First-principles data

orthorhombic TaNbTiN3 (#38), at the lattice parameters of TaNbVN3 / GGA-PBEsol / mean nearest-neighbor separation 2.155 Å / mean bond length between the Ti site and its 6 nearest neighbours 2.150 Å
Ta2Nb7 (C2/m), -1% biaxial strain in the (100) plane / HSE12s / V/N 17.8 Å³/atom
trigonal MgBeZn2Te4 (#156) / GGA-PBEsol / ΔH_f -0.45 eV/atom
BeZn3Se4 (P3m1) / GGA-PBEsol / ΔH_f -0.67 eV/atom
monoclinic Sc3Se2S2 (#12) / MACE-MPA-0 (machine-learned potential) / V/N 21.3 Å³/atom
HfSnSSe3 (Cm) / r2SCAN+D3(BJ) (remark: doubtful) / reciprocal of the direction-averaged inverse hole effective mass 0.591 mₑ
orthorhombic YB (#63) / GGA-PBEsol / electron-phonon resistivity at 300 K 20.6 uOhm cm
monoclinic In2ZrF6 (#12), -2% uniaxial deformation along [100] / PET-MAD-S 1.6 (machine-learned potential) / strain energy 0.917 meV atom⁻¹ / uniaxial stress (+ tensile, − compressive) -0.760 GPa
orthorhombic La2Ni8SiGe (#71) / r²SCAN / ΔH_f -0.46 eV/atom
SrMgPd2Zn2 (P-3m1) / r²SCAN / density of electronic states g(E) within roughly 0.2 eV on either side of the Fermi level 0.402 states/eV per atom
orthorhombic CoPdNi4 (#65), (001)-plane biaxial strain: +2.25% / HSE (remark: doubtful: it relaxed to a cell whose proportions differ from the given one's by over 8%) / density of electronic states g(E) within roughly 0.2 eV on either side of the Fermi level 0.395 states/eV per atom / spin polarisation in the vicinity of the Fermi level -44.75 % / largest on-site spin moment 2.222 Bohr magnetons / mean in-plane stress (negative in compression) 0.785 GPa
tetragonal PrSF (#129) / HSE / V/N 18.1 Å³/atom; vs lab value: volume 18.13 Å³/atom (diffraction)
monoclinic Co2NiSi3P6 (#5), at 8 GPa / HSE / V/N 15.2 Å³/atom
hexagonal InPd (#194) / rev-vdW-DF2 (remark: without LO-TO splitting) / ω_max(Γ) 184 1/cm
orthorhombic CaLaPd6Au4 (#71) / MACE-MPA-0 (machine-learned potential) / V/N 19.8 Å³/atom
monoclinic Sc3BiSeTe5 (#8), (100)-plane biaxial strain: -1% / r2SCAN+rVV10 / lattice parameter a 20.67 Å / unit-cell parameter b 4.072 Å / cell parameter along the c axis 7.140 Å / calculated density 5.896 g cm⁻³ / mean nearest-neighbor separation 2.864 Å / shortest Se nearest-neighbour distance 2.857 Å
trigonal SrSnV2O8 (#164), -4.5% (11-20) biaxial strain, out-of-plane dimension fixed / GGA-PBEsol / lowest optical-branch frequency at the BZ center (negative for an imaginary mode) -101.3 1/cm / ε_∞ (isotropic average) 3.834 / orientationally averaged refractive index in the long-wavelength limit 1.958
rhombohedral H4SnNI3 (#146) / r²SCAN / reciprocal of the direction-averaged inverse hole effective mass 0.429 mₑ
AlB2-type LuB2 (#191) / HSE / density of electronic states g(E) within roughly 0.4 eV on either side of the Fermi level 0.218 states/eV per atom
PbGe5 (P3m1) / r²SCAN / density of electronic states g(E) within roughly 0.2 eV on either side of the Fermi level 0.098 states/eV per atom
tetragonal CaHfGa (#129) / r²SCAN / bulk resistivity × MFP, c direction 68.95 10⁻¹⁶ Ω m²
tetragonal Cu2Co2PtNi (#123), +1% (001) biaxial strain, out-of-plane dimension fixed / r²SCAN (remark: without LO-TO splitting) / ω_max(Γ) 262 1/cm
tetragonal Sc2CuAuC (#123), at 4 GPa / GGA-PBEsol / V/N 14.9 Å³/atom
La3MnN (P4/mmm) / HSE / calculated bandgap 0.00 eV
orthorhombic Fe5Ga (#65) / r2SCAN+rVV10 (remark: doubtful: it includes the strain energy of another functional's geometry) / ΔH_f -0.07 eV/atom
monoclinic Cs2WO2F4 (#12) / SCAN+rVV10 / ΔH_f -2.78 eV/atom
trigonal CsCaLaI6 (#149) / r²SCAN / V/N 54.3 Å³/atom
rhombohedral NiAg2In4 (#166) / r²SCAN / calculated density 8.014 g cm⁻³ / mean nearest-neighbor separation 2.681 Å / lattice parameter a 4.258 Å / cell parameter along the c axis 29.04 Å / mean bond length between the Ag site and its 8 nearest neighbours 2.862 Å
rhombohedral BaIrNiCu (#160), (0001)-plane biaxial strain: +0.8% / r²SCAN (remark: doubtful) / average Fermi velocity 2.931 10⁵ m/s
SrMg2As2 (P-3m1) / GW (G0W0 from PBEsol) / calculated bandgap 1.90 eV
monoclinic ZrMnAu4 (#12) / LDA / net magnetic moment μ 0.70 Bohr magnetons per atom
Ca3AlO4F (I4/mcm) / r2SCAN+D3(BJ)-ATM / conduction-band effective mass 0.51 mₑ